Calculated properties

## rock-salt RbBr, +1.5% biaxial strain in the (110) plane
DFT (PBEsol) results
lowest zone-center optical phonon frequency (negative if imaginary): 77.38 1/cm
ε∞ (isotropic average): 2.583
static refractive index n(0) averaged over directions: 1.607
experiment: unstrained RbBr (Fm-3m): refractive index 1.544 (at 750 nm); unstrained RbBr (NaCl type, Fm-3m): electronic permittivity 2.34

## orthorhombic TaW in Cmmm, orthorhombic, +1.2% biaxial strain in the (001) plane
EAM (force field) results
lowest zone-center optical phonon frequency (negative if imaginary): 101.5 1/cm

## orthorhombic Pd3Zn3Al2 in Pmm2, orthorhombic, at 3 GPa
DFT (PBE) results
largest Pd–ligand distance in the first coordination shell: 2.847 Å
volume change: -2.292 %

## tetragonal Ca4AsI5 in I4/mmm, tetragonal
PBE+D3(BJ) results
cell volume per atom: 39.0 Å³ per atom

## orthorhombic LiPbAlBi2 in Pmmm, orthorhombic
DFT (PBE) results
density of states within about 0.2 eV of the Fermi energy: 0.516 states/eV per atom

## rhombohedral ScYAl2O6 in R32, rhombohedral
DFT (PBE) results
remark: doubtful: it includes the strain energy of another functional's geometry
ΔEf: -3.20 eV atom⁻¹

## orthorhombic ordered Sn0.5Si0.5O2 in Cmmm, orthorhombic, +2.4% biaxial strain in the (001) plane
DFT (PBEsol) results
remark: without LO-TO splitting
highest Γ-point phonon frequency: 781 1/cm

## ordered ZrS0.5Se1.5, nanosheet
DFT (PBE) results
calculated band-gap energy: 0.82 eV

## tetragonal Hf2Nb2CrN5 in I4/mmm, tetragonal, +2.4% biaxial strain in the (001) plane, other dimensions held
DFT (r2SCAN) results
density of states within about 0.2 eV of the Fermi energy: 0.413 states/eV per atom
spin polarization ratio near the Fermi energy: 6.07 %
maximum local spin moment: 3.073 μB

## orthorhombic AuSn8Sb in C222, orthorhombic, +1.5% biaxial strain in the (001) plane
DFT (r2SCAN) results
cell volume per atom: 28.0 Å³ per atom

## tetragonal TiOF2 in P4/mmm, tetragonal, at 1.5 GPa
DFT-LDA results
remark: doubtful
CBM effective mass: 1.29 m_e

## Ga5P4As in R3m
DFT-LDA results
cell volume per atom: 20.1 Å³ per atom

## orthorhombic BaCu3O4 in Cmmm, orthorhombic, +3% biaxial strain in the (001) plane
DFT (PBE) results
cell volume per atom: 16.0 Å³ per atom
experiment: unstrained BaCu3O4 (Cmmm): volume 14.80 Å³/atom (diffraction)

## VSe in P63/mmc
DFT (PBEsol) results
remark: not the ground state
density of states within about 0.2 eV of the Fermi energy: 0.932 states/eV per atom
spin polarization ratio near the Fermi energy: 47.49 %
maximum local spin moment: 1.787 μB

## tetragonal In6P3As2Sb in P-4m2, tetragonal
SevenNet-l3i5 (machine-learned potential) results
lowest zone-center optical phonon frequency (negative if imaginary): 37.24 1/cm

## tetragonal ordered SrHf0.5Zr0.5O3 in I4/m, tetragonal
SevenNet-l3i5 (machine-learned potential) results
cell volume per atom: 14.2 Å³ per atom